DFT results

When PdPt3Ag in C2/c is calculated with HSE06 hybrid DFT, the computed band-gap energy is 0.00 eV.
When CsI₂ in C2/m, #12 (+2% (100) biaxial strain) is calculated with HSE06 hybrid DFT, the computed band-gap energy is 2.36 eV.
We ran optB88-vdW on CaY₂Pt₂Au in I4mm, #107 and found that its computed band-gap energy is 0.00 eV.
We ran HSEsol on ZnIn₃SbTe₄ in P1, #1 (lattice parameters set to ZnIn₃AsTe₄ values) and found that its computed band-gap energy is 1.45 eV.
We ran HSEsol on InGaB2As3Sb in Cm (remark: doubtful) and found that its computed band-gap energy is 0.25 eV.
We ran DD-r²SCANH+SOC on HgGa₄P₄Se in R3m, #160 (+0.75% (0001) biaxial strain) and found that its computed band-gap energy is 1.61 eV.
When rhombohedral lanthanum aluminate in R3̄c, #167 (-3% (0001) biaxial strain) is calculated with HISS, the computed band-gap energy is 5.66 eV. Experiment gives unstrained LaAlO3 (R-3c) a band gap of 5.6 eV (single crystal, optical measurement).
We ran DFT-LDA on rhombohedral graphite (carbon) (-1% axial strain in the [112̄0] direction) and found that its computed band-gap energy is 0.00 eV. Measurements on unstrained C (phase not stated) find a band gap of 5.47 eV (300 K).
When CdMg₂SeTe₂ in C222, #21 is calculated with HSE06 hybrid DFT, the computed band-gap energy is 1.58 eV.
When BaRuAs in P4/nmm, #129 (biaxially strained by +2% in the (001) plane, cell otherwise fixed) is calculated with WC (remark: doubtful: it relaxed to a cell whose proportions differ from the given one's by over 8%), the computed band-gap energy is 0.00 eV.
When ordered YSe₀.₅S₀.₅ in R3m, #160 is calculated with optB88-vdW, the computed band-gap energy is 0.00 eV.
When BaRh2Ga in R-3m is calculated with GGA-PBEsol, the computed band-gap energy is 0.00 eV.
We ran r2SCAN meta-GGA on Cu2CdSiS2Te2 in C2 (-2% uniaxial strain along [001]) and found that its computed band-gap energy is 1.03 eV.
When SnSi₂ in P3m1, #156 (biaxially strained by +3.6% in the (0001) plane, cell otherwise fixed) is calculated with HSE06 hybrid DFT, the computed band-gap energy is 0.38 eV.
When ordered Ga₀.₂₅Al₀.₇₅N in P4̄3m, #215 (+1.5% (001) biaxial strain) is calculated with RS-DDH, the computed band-gap energy is 4.83 eV. In the lab, Ga0.25Al0.75N (alloy, wurtzite, P63mc) shows a band gap of 5.25 eV (film, 300 K, deep-UV photoluminescence).
We ran GGA-PBEsol on Cu₂YGaSe₄ in I4̄2m, #121 (lattice parameters set to Cu₂InGaSe₄ values) and found that its computed band-gap energy is 1.01 eV.
When MgZrRu4 in F-43m (+3% biaxial strain in the (001) plane, other dimensions held) is calculated with HSE06 hybrid DFT, the computed band-gap energy is 0.00 eV.
When Sr₂MgPbTe₄ in P2/m, #10 is calculated with HISS+SOC, the computed band-gap energy is 2.22 eV.
When SrPd₇ in Fm3̄m, #225 is calculated with HSE06 hybrid DFT, the computed band-gap energy is 0.00 eV.
We ran GGA-PBEsol on HfZrSn2S8 in I-4m2 and found that its computed band-gap energy is 0.71 eV.
When yttrium disilicate (Y₂Si₂O₇) in Fd3̄m, #227 is calculated with DFT-LDA, the computed band-gap energy is 4.90 eV.
We ran B1WC on ordered Zn₀.₅Hg₀.₅Se₀.₅Te₀.₅ in P3m1, #156 and found that its computed band-gap energy is 0.33 eV.
When CdTlAs3O6 in R3 is calculated with HSE06 hybrid DFT, the computed band-gap energy is 3.68 eV.
We ran TASK on Heusler TiCo₂Al in Fm3̄m, #225 (biaxially strained by +3.6% in the (001) plane, cell otherwise fixed) (remark: doubtful) and found that its computed band-gap energy is 0.00 eV.
When 1T-NbTe2 in P-3m1 (at 0.5 GPa) is calculated with r²SCAN+D3(BJ), the computed band-gap energy is 0.00 eV. Experiment gives NbTe2 (C2/m) at ambient pressure a band gap of 0 eV (a metal, no gap).
When SrAuZn₂Ge in I4mm, #107 (lattice parameters set to CaAuZn₂Ge values) is calculated with HISS, the computed band-gap energy is 0.00 eV.
We ran r²SCAN+SOC on Cu3AuSb8 in C2/m and found that its computed band-gap energy is 0.00 eV.
We ran DD-r²SCANH on ordered Cs₀.₅K₀.₅CaAs in P4mm, #99 and found that its computed band-gap energy is 2.37 eV.
When ordered Cs₁.₅K₀.₅AuAs₀.₅P₀.₅ in Pm, #6 is calculated with MS1, the computed band-gap energy is 1.09 eV.
When TlKCl₂ in R3̄m, #166 is calculated with WC, the computed band-gap energy is 3.61 eV.
We ran HSE06 hybrid DFT on LiTaOsPb in F4̄3m, #216 and found that its computed band-gap energy is 1.32 eV.
When Mg₂Rh₂P in P4/mbm, #127 is calculated with DFT-LDA, the computed band-gap energy is 0.00 eV.